First-principles data

tetragonal YIr₂In₇ (space group I4/mmm) was studied in r2SCAN meta-GGA, where its bulk modulus B0 equals 88 GPa.

Within r2SCAN+rVV10, triclinic GaSeS (space group P1) is found to have a bulk modulus B0 of 29 GPa.

C15 HfCr₂ was studied in r2SCAN meta-GGA, where its bulk modulus B0 equals 63 GPa.

Within r2SCAN meta-GGA, orthorhombic CN (space group Pnnm) is found to have a bulk modulus B0 of 361 GPa. When it is measured, the bulk modulus is 365 GPa (single crystal, single-crystal XRD on decompression).

Within r2SCAN meta-GGA, tetragonal NbIr₂Zn (space group I4/mmm) is found to have a bulk modulus B0 of 262 GPa.

Within r2SCAN meta-GGA, VW8 (space group I4/mmm) is found to have a bulk modulus B0 of 306 GPa.

orthorhombic Ca₂CuAu (space group Amm2) was studied in r2SCAN meta-GGA, where its bulk modulus B0 equals 47 GPa.

Within r2SCAN meta-GGA, hexagonal La₂NiPdGe₂ (space group P6̄m2) is found to have a bulk modulus B0 of 91 GPa.

Within r2SCAN meta-GGA, MgNi4Zn (space group F-43m) is found to have a bulk modulus B0 of 156 GPa.

tetragonal NbWIr₂ (space group P4/mmm) was studied in r2SCAN meta-GGA, where its bulk modulus B0 equals 316 GPa.

tetragonal ScWRh₆ (space group P4/mmm) was studied in r2SCAN meta-GGA, where its bulk modulus B0 equals 251 GPa.

hexagonal PdAu₆Sn (space group P6̄m2) was studied in r2SCAN meta-GGA, where its bulk modulus B0 equals 138 GPa.

Within r2SCAN+rVV10, tetragonal MgCd₄Te₅ (space group I4̄m2) is found to have a bulk modulus B0 of 42 GPa.

Within r2SCAN meta-GGA, monoclinic LaMg₉Pd₃ (space group C2/m) is found to have a bulk modulus B0 of 60 GPa.

triclinic C₁₁H₁₅N₃O₅ (space group P1̄) was studied in r2SCAN+rVV10, where its bulk modulus B0 equals 16 GPa.

Within r2SCAN meta-GGA, orthorhombic Mg₃CuSn (space group Pmma) is found to have a bulk modulus B0 of 51 GPa.

Within r2SCAN meta-GGA, stillwellite-type BaBAsO₅ is found to have a bulk modulus B0 of 84 GPa.

Within r2SCAN+rVV10, tetragonal CsMnSb (space group P4/nmm) is found to have a bulk modulus B0 of 22 GPa.

monoclinic Dy₂Co₃Si₅ (space group C2/c) was studied in r2SCAN meta-GGA, where its bulk modulus B0 equals 151 GPa.

hexagonal HfFeGe (space group P6̄2m) was studied in r2SCAN meta-GGA, where its bulk modulus B0 equals 146 GPa.

cubic MgZn₄In (space group F4̄3m) was studied in r2SCAN meta-GGA, where its bulk modulus B0 equals 69 GPa.

Within r2SCAN+rVV10, trigonal Ba₃P₂O₂S₆ (space group P3̄m1) is found to have a bulk modulus B0 of 38 GPa.

orthorhombic LaGeF (space group Cmcm) was studied in r2SCAN meta-GGA, where its bulk modulus B0 equals 88 GPa.

Within r2SCAN meta-GGA, hexagonal Y₃Mg₃IrCu₂ (space group P6̄2m) is found to have a bulk modulus B0 of 70 GPa.

triclinic C₁₄H₁₂Cl₂N₂O (space group P1̄) was studied in r2SCAN+rVV10, where its bulk modulus B0 equals 13 GPa.

Within r2SCAN meta-GGA, tetragonal ZrTa₂Ru₃ (space group P4/mmm) is found to have a bulk modulus B0 of 211 GPa.

Within r2SCAN meta-GGA, monoclinic KV₅S₈ (space group Cm) is found to have a bulk modulus B0 of 64 GPa.

Within r2SCAN meta-GGA, tetragonal NiPtGa₄ (space group P4/mmm) is found to have a bulk modulus B0 of 128 GPa.

Within r2SCAN+rVV10, rhombohedral La₅BiSb₄ (space group R3̄m) is found to have a bulk modulus B0 of 56 GPa.

orthorhombic terbium sesquitelluride (Tb₂Te₃) (space group Fddd) was studied in r2SCAN+rVV10, where its bulk modulus B0 equals 36 GPa.

hexagonal Mo₅N₆ (space group P6₃/mcm) was studied in r2SCAN meta-GGA, where its bulk modulus B0 equals 323 GPa.

Within r2SCAN meta-GGA, Pt3Au2Ga2 (space group R-3m) is found to have a bulk modulus B0 of 163 GPa.